Ag3PO4 (space group P-43n) was studied in r2SCAN shifted to the HSE06 gap, where its static refractive index n(0) equals 1.95, its electronic part of the relative permittivity (εel) equals 3.80, its refractive index n (λ = 589 nm) equals 2.01, its direct absorption onset at α = 1 μm⁻¹ equals 3.00 eV, its calculated absorption onset relative to the band gap equals 1.23 eV and its direct absorption onset at α = 10 μm⁻¹ equals 5.00 eV. When Ag3PO4 (P-43n) is measured, the refractive index is 1.975 (powder, at 589 nm, grain immersion in index oils).

Within DFT (r2SCAN), Ra3UO6 (space group P21/c) is found to have a minimum U–O interatomic distance of 2.08 Å and a minimum Ra–O interatomic distance of 2.68 Å.

Ba3Ca2Bi4 (space group C2/m) was studied in r2SCAN+rVV10, where its principal component of the electric field gradient at the calcium site equals -1.54 ×10²¹ V/m², its EFG asymmetry parameter η at the Ca site equals 0.49, its absolute value of eQV_zz/h at the calcium nucleus equals 1.52 MHz and its highest Ca NQR frequency equals 0.317 MHz.

Within DFT (r2SCAN), SrCa5Pd6 (space group Immm) is found to have a R(450 nm) of 48 %, a R(550 nm) of 65 %, a R(633 nm) of 72 % and a R(650 nm) of 73 %.

K3Ce2HgS6 (space group C2/m) was studied in r2SCAN+rVV10, where its D(EF) equals 0.89 per eV per atom.

Cu13P2 (space group P-1) was studied in DFT (r2SCAN), where its principal component of the electric field gradient at the phosphorus site equals 2.30 ×10²¹ V/m² and its EFG asymmetry parameter η at the P site equals 0.53.

Within r2SCAN+SOC, Fe7Ni (space group Im-3m) is found to have a spin magnetization of 2.48 T.

Within DFT (r2SCAN), La3AuSiS7 (space group P63) is found to have an occupation n_3p per S atom of 4.7 and a normalized first moment of the occupied S 3p projected density of states about the VBM of -2.46 eV.

Within hybrid DFT (HSE06), Bi2AuSe2 (space group P21/m) is found to have a calculated band gap in the presence of spin-orbit coupling of 0.00 eV.

NaMn2H2Si3BO11 (space group P-1) was studied in r2SCAN+U, where its conduction-band effective mass at 5° from the a axis equals 0.46 m₀, its electron effective mass at 9° from the b axis equals 0.48 m₀ and its conduction-band effective mass at 4° from the normal to the (001) plane equals 0.50 m₀.

Within DFT (r2SCAN), Zr5C4N (space group R-3m) is found to have a R(450 nm) of 38 %, a R(550 nm) of 41 %, a R(633 nm) of 42 % and a R(650 nm) of 42 %.

C6H3N5O6 (space group Pca21) was studied in r2SCAN+rVV10, where its V/N equals 10.6 Å³/atom. When it is measured, the volume is 10.90 Å³/atom (90 K, diffraction).

Rh6IrZn (space group C2/m) was studied in DFT (r2SCAN), where its ρλ figure of merit along the worst transport axis equals 11.2 ×10⁻¹⁶ Ω m².

pyrargyrite Ag3SbS3 (space group R3c) was studied in r2SCAN+rVV10, where its hole effective mass in the ab plane equals 0.39 m₀ and its hole effective mass along c equals 0.86 m₀.

SrMg14FeO16 (space group Pmmm) was studied in r2SCAN+U shifted to the HSE06 gap, where its a-axis refractive index at 589 nm equals 1.81, its real part of the refractive index for E ∥ b at 589 nm equals 1.79 and its refractive index along the c axis at 589 nm equals 1.78.

Within DFT (r2SCAN), LaAu6Ga4 (space group P-6m2) is found to have a mean Bader effective charge QB of La of 1.67 e, a mean Bader effective charge QB of Au of -0.64 e and a mean Bader effective charge QB of Ga of 0.54 e.

KY2OsO6 (space group P21/c) was studied in DFT (r2SCAN), where its principal component of the electric field gradient at the potassium site equals 6.01 ×10²¹ V/m², its EFG asymmetry parameter η at the K site equals 0.91, its absolute value of eQV_zz/h at the potassium nucleus equals 8.76 MHz, its highest K NQR frequency equals 4.94 MHz, its principal component of the electric field gradient at the yttrium site equals 11.9 ×10²¹ V/m² and its EFG asymmetry parameter η at the Y site equals 0.71.

AgGa6Al3 (space group Cmc21) was studied in DFT (r2SCAN), where its occupation n_4d per Ag atom equals 9.7, its band center ε_4d − EF of occupied Ag states equals -5.40 eV, its occupation n_4s per Ga atom equals 1.2, its band center ε_4s − EF of occupied Ga states equals -5.88 eV, its occupation n_4p per Ga atom equals 2.0 and its band center ε_4p − EF of occupied Ga states equals -3.81 eV.

La5PtSb2 (space group Pbam) was studied in r2SCAN+rVV10, where its width of the hyperbolic frequency range equals 0.00 eV and its interband ε2 averaged over 800–2500 nm equals 38.

Cs2NdGdS4 (space group P-3m1) was studied in r2SCAN+rVV10, where its electron band mass equals 0.59 m₀.

Within r2SCAN+rVV10, Sr6Te3Se2S (space group C2/m) is found to have a mean Bader effective charge QB of Sr of 1.50 e, a mean Bader effective charge QB of Te of -1.46 e, a mean Bader effective charge QB of Se of -1.52 e and a mean Bader effective charge QB of S of -1.55 e.

Within r2SCAN shifted to the HSE06 gap, Ca2PtO4 (space group Imma) is found to have an a-axis refractive index at 589 nm of 2.26, a real part of the refractive index for E ∥ b at 589 nm of 2.03 and a refractive index along the c axis at 589 nm of 2.15.

Within DFT (r2SCAN), Ca4SiAs (space group P4/mmm) is found to have a CIE L* of 61, an a* of -2, a CIE b* of -3 and a C*ab of 4.

Sc6PdAg5 (space group Cmmm) was studied in DFT (r2SCAN), where its CIE L* equals 66, its a* equals 13, its CIE b* equals 2 and its C*ab equals 13.

Within r2SCAN+rVV10, Ba2MgBiAs (space group Cmc21) is found to have a single-crystal elastic constant C11 of 68.3 GPa, a single-crystal elastic constant C12 of 22.2 GPa, a single-crystal elastic constant C13 of 25.4 GPa, a single-crystal elastic constant C22 of 52.6 GPa, a single-crystal elastic constant C23 of 20.9 GPa and a single-crystal elastic constant C33 of 57.0 GPa.

Within DFT (r2SCAN), Zr5In3S (space group P63/mcm) is found to have a minimum Zr–S interatomic distance of 2.60 Å and a minimum Zr–In interatomic distance of 2.98 Å.

PuOBr (space group P4/nmm) was studied in hybrid DFT (HSE06), where its calculated band gap equals 2.85 eV.

CePdBi (space group F-43m) was studied in r2SCAN+rVV10, where its occupation n_5d per Ce atom equals 2.1, its normalized first moment of the occupied Ce 5d projected density of states about the VBM equals -2.39 eV, its occupation n_4f per Ce atom equals 1.2, its normalized first moment of the occupied Ce 4f projected density of states about the VBM equals -0.20 eV, its occupation n_4d per Pd atom equals 9.2 and its normalized first moment of the occupied Pd 4d projected density of states about the VBM equals -3.28 eV.

CaAg4In (space group F-43m) was studied in DFT (r2SCAN), where its occupation n_4d per Ag atom equals 9.9, its band center ε_4d − EF of occupied Ag states equals -4.88 eV, its occupation n_5s per In atom equals 1.5, its band center ε_5s − EF of occupied In states equals -5.29 eV, its occupation n_5p per In atom equals 2.9 and its band center ε_5p − EF of occupied In states equals -2.11 eV.

AuGaSe2 (space group Cc) was studied in r2SCAN+rVV10 shifted to the HSE06 gap, where its calculated absorption onset relative to the band gap equals 0.63 eV, its direct absorption onset at α = 10 μm⁻¹ equals 2.88 eV, its coefficient of direct absorption for 589 nm light equals 0.00 per μm and its ideal solar cell efficiency for a 0.5 μm thick absorber with direct absorption only equals 11.4 %.

YZr4N6 (space group Cmcm) was studied in DFT (r2SCAN), where its real part of the relative permittivity at 633 nm equals 5.2 and its imaginary part of the dielectric function at 633 nm equals 0.98.

Within DFT (r2SCAN), Ti5VZn4 (space group P4/mmm) is found to have a fractional change in magnetic moment per fractional change in volume of 1.53 and a hydrostatic bulk modulus of 124 GPa.